Computed values

Al₃PAsSb [P3m1], uniaxially strained by +1% along [112̄0]; DFT-PBE; min. optical phonon freq. at Γ (imag. as negative): 54.49 cm^-1
Sn₂TiHfS₈ [C2/m], sheared by +4.5% between the [100] and [010] axes; DFT (r2SCAN); strain-induced change in total energy: 4.655 meV per atom; tangential stress: 1.457 GPa
Mg2PBr [R3m]; PBE+D3(BJ); volume: 26.5 Å³ per atom
Cd4S3Se [P3m1]; DFT-PBEsol; volume: 25.5 Å³ per atom
HfAl₂SrO₆ [R32]; HSE06@PBE; calculated bandgap: 5.65 eV
VInSr₂O₆ [Fm3̄m]; hybrid DFT (HSE06); calculated bandgap: 3.11 eV
CoMnV₂As₂ [R3m], -4.5% (112̄0) biaxial strain, out-of-plane dimension fixed; PET-OMat-S (machine-learned potential); min. optical phonon freq. at Γ (imag. as negative): 137.5 cm^-1
YLuO3 [P3m1]; DFT-PBE; volume: 13.1 Å³ per atom
Sn₂VSc [Pmn2₁], ferromagnetic; DFT-PBEsol; magnetic moment: 0.34 Bohr magnetons per atom
CrCl₂ [Pnn2]; DFT-PBEsol; lattice parameter a: 5.943 Å; unit cell dimension b: 6.452 Å; c lattice constant: 3.365 Å; D_calc: 3.164 g cm⁻³; mean nearest-neighbour (NN) spacing: 2.337 Å; distance from chlorine to the closest atom in its first coordination shell: 2.337 Å [experiment: CrCl2 (Pnnm): density 2.88 g/cm³ (298 K)]
CaF₂ [Pmc2₁]; DFT (r2SCAN); formation enthalpy: -4.06 eV atom⁻¹ [experiment: CaF2 (Fm-3m): formation enthalpy -1228 kJ/mol (quoted from a thermochemical compilation)]
Sn₅MgO₆ [Cm]; DFT (r2SCAN); directional harmonic mean hole mass ⟨1/m_h*⟩⁻¹: 0.784 mₑ